In$_{3}$AlGa$_{2}$P$_{6}$ [P31m], +1% biaxial strain in the (0001) plane / HSE06@PBE / calculated band gap: 1.7 eV
perovskite BaZrS3 [Pnma] / PBE0@PBE / calculated band gap: 2.7 eV; vs measured: band gap = 1.92 eV (single crystal, 295 K, band-to-band photoluminescence)
cinnabar-type HgO [P3121] / HSE06@PBE / calculated band gap: 2.2 eV; vs measured: HgO (montroydite, Pnma): band gap = 1.9 eV
Cd$_{3}$SeTe$_{2}$ [Imm2] / HSE03 / calculated band gap: 1.1 eV